Computed values

Compound  Symmetry  Case  experiment  Functional  Remark  Result
K2AsF5  I4mm  -  -  LDA  -  electron effective mass 1.12 electron masses
Ta3TiN2  P3m1  -  -  optPBE-vdW  -  formation energy -1.03 eV per atom
Rb4HgP2  R-3m  -  -  HISS  without LO-TO splitting  highest zone-center phonon 338 cm⁻¹
Cd2OSe  P3m1  at 1 GPa  -  LDA  -  calculated band gap 0.00 eV
BaMgAu2Al2  P-3m1  -  -  PBEsol  -  density of states within about 0.2 eV of the Fermi level 0.448 states/eV per atom; shear modulus (Hill average) 31.72 GPa; Young's modulus (Hill average) 81.86 GPa; elastic constant C11 135.9 GPa; elastic constant C12 57.82 GPa; elastic constant C13 30.25 GPa
MgYPd2  P4/mmm  -  -  HSE06  -  density of states within about 0.2 eV of the Fermi level 0.374 states/eV per atom; mean Fermi velocity 7.325 10⁵ m/s; shear modulus (Hill average) 34.51 GPa; Young's modulus (Hill average) 91.85 GPa; elastic constant C11 126.1 GPa; elastic constant C12 66.69 GPa
Sc2GaAlN4  P2/m  -  -  PBEsol  -  formation energy -1.38 eV per atom
B4PAsSb2  Pmm2  -  -  B1WC  -  calculated smallest direct gap 1.091 eV
Cu2CdSiS3Se  Cm  -  -  B3LYP  -  calculated band gap 2.40 eV
ScIn2N3  P3m1  +2% biaxial strain in the (0001) plane  -  r²SCAN  -  volume 15.7 Å³ per atom
BeZn2SeTeS  Cm  -  -  r²SCAN+SOC  doubtful: it includes the strain energy of another functional's geometry  formation energy -0.75 eV per atom
BiNbO4  Cmc21  +0.75% uniaxial strain along [010]  unstrained BiNbO4 (P-1): volume 13.55 Å³/atom (diffraction)  SevenNet-0 (machine-learned potential)  -  volume 14.6 Å³ per atom
FeAl  Imma  at 6 GPa  FeAl (Pm-3m) at ambient pressure: volume 12.32 Å³/atom (diffraction)  AM05  -  volume 11.2 Å³ per atom
Ag3Cu  Pmm2  -  -  PBEsol  -  lowest optical phonon at the zone centre (negative if imaginary) 75.15 cm⁻¹; electron-phonon coupling constant λ 0.198; electrons' mean free path at 300 K 30.01 nm
BaPbHf2O6  Cm  -  -  HISS  -  electron effective mass 0.56 electron masses
CdIn4P4Se  R3m  -  -  optB86b-vdW  -  volume 26.5 Å³ per atom
SbNO  Cc  -  -  r²SCAN  -  density 4.177 g/cm³; mean distance to the nearest neighbour 1.937 Å; lattice constant a 7.788 Å; lattice constant b 7.843 Å; lattice constant c 5.260 Å; β of the conventional cell 131.3 °
Be2CuAlTe4  I-42m  -  -  HSE06  -  volume 24.9 Å³ per atom
W2NbC2Si  Cm  -  -  PBEsol+DMFT  -  largest lasting moment of a d shell in the paramagnet 0.078 μB; largest instantaneous moment of a d shell 1.694 μB; mass enhancement of the quasiparticles 1.028
ordered Si0.5Ge0.1Sn0.4  R3m  at 1 GPa  -  PBEsol  -  volume 25.4 Å³ per atom
Sr4PtPd  C2/m  -  -  PET-OMat-S (machine-learned potential)  -  formation energy -0.51 eV per atom
NiAu3  P4/mmm  -  -  OFR2  -  formation energy 0.04 eV per atom
BeZnS2  I-42d  -  -  PET-OMAD-S (machine-learned potential)  without LO-TO splitting  highest zone-center phonon 567 cm⁻¹
Rb2KTlBr4  P2/m  -  -  LDA  -  volume 34.9 Å³ per atom